With LDA, we obtain for the (010) surface of ZnAuGe$_{2}$ [Pmn2$_{1}$] (13.0 Å film) (remark: doubtful: it includes the strain energy of another functional's geometry) a surface energy of 0.66 J m⁻².
Calculations on the (010) surface of PdAg$_{2}$ZnAl$_{4}$ [Amm2] (4.5 Å film) with PBEsol yield an avg. NN distance r$_{NN}$ of 2.574 Å, a z$_{max}$ − z$_{min}$ of the slab's atomic positions of 2.927 Å and a minimum interatomic distance of 2.481 Å.
Calculations on a (0001) film of Mg3Au (about 8 Å thick, with Hg for the outermost Mg) with LDA+SOC yield a computed band gap of 0.00 eV.
With PET-MAD-S 1.6+D3(BJ) (machine-learned potential), we obtain for MgSbSe3 [R-3] a minimum optical phonon frequency ω$_{min}$ at the Γ point (imaginary modes negative) of 61.16 1/cm.
With optB88-vdW, we obtain for the (001) surface of TiGe$_{2}$O$_{6}$ [C2] (5.9 Å film) (remark: doubtful: it includes the strain energy of another functional's geometry) a surface energy of 1.49 J m⁻².
With HSE06@PBE, we obtain for a N$_{\mathrm{O}}$ center (3-fold site) in Rb$_{2}$Al$_{2}$As$_{2}$O$_{7}$ [Imm2] (14.3% N) (remark: doubtful: differences from other cells or methods may come from unequal k-meshes, smearings or other settings) a maximum local spin moment of 0.279 μ_B.
Calculations on a neutral F$_{\mathrm{i}}$ center in HfZr$_{3}$O$_{8}$ [I-42m] (24-atom cell) with PBE yield a maximum host-atom displacement of 1.132 Å.
Calculations on the (110) surface of MoRu$_{2}$Al [Fm-3m] (8.6 Å film) with PBEsol yield a mean density of states in a window of roughly ±0.2 eV centred on E$_{F}$ of 0.700 states/eV per atom.
Calculations on a (110)-oriented slab of NaLiGaH$_{2}$ (about 8 Å thick (on the ordered crystal's own axes), with Ag for the outermost Na) with PBE yield a mean density of states in a window of roughly ±0.2 eV centred on E$_{F}$ of 0.081 states/eV per atom.
With LAK, we obtain for CaMgNi4 [F-43m] a mean density of states in a window of roughly ±0.4 eV centred on E$_{F}$ of 0.876 states/eV per atom.
Calculations on an I$_{\mathrm{Se}}$ center (next to 3 Hf) in HfZrSe$_{2}$Te$_{2}$ [P3m1] (1 in 8) with LDA (remark: doubtful) yield a mean density of states in a window of roughly ±0.4 eV centred on E$_{F}$ of 0.271 states/eV per atom.
With PBE+D3, we obtain for the (010) surface of BaPSe$_{3}$ [P2$_{1}$/c] (8.1 Å film) an ionization potential of 4.33 eV.
With PBE, we obtain for ScNbInC [P63mc] an enthalpy of formation of -0.59 eV per atom.
With HSE06, we obtain for O3-type NaCrS$_{2}$ a computed largest energy gap near the Fermi level of 2.396 eV, a computed energy of the lowest unoccupied state relative to the highest occupied state of 2.396 eV and a maximum local spin moment of 2.888 μ_B. Experiment gives it an ordered moment of 3 μB (O3-type layered, rhombohedral, for Cr, quoted experimental value).
With r2SCAN, we obtain for a P$_{\mathrm{Si}}$ center (site 5 of 9) in GeSi$_{3}$ [P3m1] (1 in 27) (remark: doubtful) a cell spin magnetic moment of 0.250 μ_B and a maximum local spin moment of 0.017 μ_B.
Calculations on TiMo$_{5}$Co$_{4}$Si$_{6}$ [Amm2] with PBE yield a mass per unit volume of 7.337 g/cc, an avg. NN distance r$_{NN}$ of 2.337 Å, a cell parameter a of 12.11 Å, a unit-cell parameter b of 3.555 Å, a unit-cell edge length c of 9.796 Å and an average distance from Ti to its 15 nearest neighbors of 2.899 Å.